InP, under biaxial strain of -0.75% in the (001) plane by vdW-DF-C09 -> harmonic average of the effective mass of holes over crystal directions 0.101 m₀, energy relative to the unstrained structure 0.797 meV atom⁻¹, average in-plane stress (σ$_{xx}$ + σ$_{yy}$)/2 (tensile > 0) -0.668 GPa [experimental value: unstrained InP (F-43m): hole mass 0.6 m_e (300 K)]
B1 CaS, under biaxial strain of +0.75% in the (001) plane by PBEsol -> harmonic average of the effective mass of holes over crystal directions 0.477 m₀, Voigt–Reuss–Hill shear modulus 40.95 GPa, Young's modulus (Voigt–Reuss–Hill average) 99.65 GPa, energy relative to the unstrained structure 1.153 meV atom⁻¹, average in-plane stress (σ$_{xx}$ + σ$_{yy}$)/2 (tensile > 0) 1.101 GPa
BeCdSSe (space group P3m1), under biaxial strain of -2.25% in the (0001) plane by LDA -> electron band mass 0.12 m₀
nickeline (NiAs) (space group P63/mmc) by PBE -> near-Fermi-level density of states (DOS, window half-width ≈ 0.2 eV) 0.605 states/eV per atom
VNbCB (space group P3m1) by r2SCAN -> product of resistivity and electron mean free path in the ab plane 8.014 10⁻¹⁶ Ω m², (ρλ)_c 7.734 10⁻¹⁶ Ω m²
GeC (space group R$\bar{3}$m), uniaxially strained by +2.4% along [0001] by GLLB-SC -> electron band mass 0.30 m₀
Heusler HfCu$_{2}$Al by PET-OMAD-S (machine-learned potential) -> longitudinal sound velocity v$_{l}$ (polycrystalline) 4.461 km s⁻¹, shear sound speed (polycrystalline) 2.110 km s⁻¹, Debye temperature Θ$_{D}$ from the average sound velocity 290.2 K
VNb2CN2 (space group P-6m2) by PBEsol (remark: doubtful) -> bare c-axis plasma frequency ω$_{p}$,c 1.692 eV
NaCl-type BaS, biaxially strained by -2.4% in the (110) plane, cell otherwise fixed by PBEsol (remark: without LO-TO splitting) -> highest-frequency Γ mode without LO–TO splitting 177 1/cm [experimental value: unstrained BaS (Fm-3m): highest zone-centre phonon 150 cm⁻¹ (infrared reflection TO mode)]
ZnSe, biaxially strained by +2% in the (111) plane, cell otherwise fixed by Stillinger-Weber (force field) -> energy relative to the unstrained structure 8.500 meV atom⁻¹, average in-plane stress (σ$_{xx}$ + σ$_{yy}$)/2 (tensile > 0) 2.990 GPa
WNbC (space group R3m) by PW91 -> computed band gap E$_{g}$ 0.00 eV
NiS (space group P42/mmc) by PBEsol (remark: without LO-TO splitting) -> highest-frequency Γ mode without LO–TO splitting 421 1/cm [experimental value: NiS (R3m): highest zone-centre phonon 370 cm⁻¹ (Raman)]